| Formula | Symmetry | System | Functional | Remark | Result | lab value |
|---|---|---|---|---|---|---|
| orthorhombic CoFe2Pd | Pmmm | - | DFT-PBEsol | - | density of states within about 0.2 eV of the Fermi level 1.023 states/eV per atom; mean Fermi velocity 2.764 10⁵ m/s; spin polarisation near the Fermi level -69.87 %; largest spin moment on one atom 2.724 μB | - |
| orthorhombic Ca2CdMgPd | Imm2 | at the lattice parameters of Ca2MgPdZn | DFT-PBEsol | - | density of states within about 0.2 eV of the Fermi level 0.580 states/eV per atom | - |
| tetragonal FHZr2 | P-4m2 | under an applied pressure of 6 GPa | DFT (LDA) | - | density of states within about 0.2 eV of the Fermi level 0.388 states/eV per atom; mean Fermi velocity 3.639 10⁵ m/s | - |
| RuIr | P-6m2 | -0.5% biaxial strain in the (10-10) plane | SCAN | - | density of states within about 0.2 eV of the Fermi level 0.775 states/eV per atom; mean Fermi velocity 6.095 10⁵ m/s | - |
| Ta2V3C5 | P-6m2 | on the lattice of Ta2Nb3C5 | DFT-PBEsol | - | density of states within about 0.2 eV of the Fermi level 0.780 states/eV per atom; spin polarisation near the Fermi level 1.14 %; largest spin moment on one atom 0.625 μB | - |
| Pb7C | Amm2 | - | r2SCAN+SOC | - | density of states within about 0.2 eV of the Fermi level 0.418 states/eV per atom | - |
| Ti4WC5 | R-3m | +1.6% biaxial strain in the (0001) plane | DFT-PBE | - | density of states within about 0.2 eV of the Fermi level 0.273 states/eV per atom; energy relative to the unstrained cell 9.078 meV/atom; mean in-plane stress, positive in tension 8.762 GPa | - |
| tetragonal Ba2O6TiV | P4/mmm | - | DFT-PBEsol | - | density of states within about 0.2 eV of the Fermi level 0.260 states/eV per atom; spin polarisation near the Fermi level 39.40 %; largest spin moment on one atom 0.468 μB | - |
| orthorhombic Al4Ni3Pt | Cmmm | - | DFT-PBEsol | - | density of states within about 0.2 eV of the Fermi level 0.370 states/eV per atom | - |
| AuAg7InSn | Pm | -0.8% uniaxial strain along [001] | DFT (r2SCAN) | - | density of states within about 0.2 eV of the Fermi level 0.295 states/eV per atom; energy relative to the unstrained cell 0.282 meV/atom; uniaxial stress, positive in tension -0.488 GPa | - |
| TaP | P-6m2 | - | rSCAN | - | density of states within about 0.2 eV of the Fermi level 0.145 states/eV per atom | - |
| Ti2GaAl | Cmmm | +0.75% biaxial strain in the (100) plane | DFT (r2SCAN) | - | density of states within about 0.2 eV of the Fermi level 0.718 states/eV per atom; mean Fermi velocity 3.713 10⁵ m/s | - |
| tetragonal Co3CrSe4Tl2 | P-4m2 | - | DFT (LDA) | doubtful | density of states within about 0.2 eV of the Fermi level 0.527 states/eV per atom; spin polarisation near the Fermi level 39.51 %; largest spin moment on one atom 2.538 μB | - |
| tetragonal Al2CoRu | P4/mmm | - | vdW-DF-C09 | - | density of states within about 0.2 eV of the Fermi level 0.546 states/eV per atom; mean Fermi velocity 3.994 10⁵ m/s | - |
| tetragonal AgCuRu | I4mm | - | DFT-PBEsol | - | density of states within about 0.2 eV of the Fermi level 0.934 states/eV per atom; mean Fermi velocity 3.659 10⁵ m/s | - |
| BaYMn2O5 | P4/mmm | spins alternating (001) planes | DFT-PBEsol | - | density of states within about 0.2 eV of the Fermi level 0.110 states/eV per atom; largest spin moment on one atom 3.681 μB; energy relative to the ferromagnetic start -169.3 meV per Mn atom | BaYMn2O5 (P4/nmm): ordered moment 3.91 μB (for Mn, powder neutron diffraction) |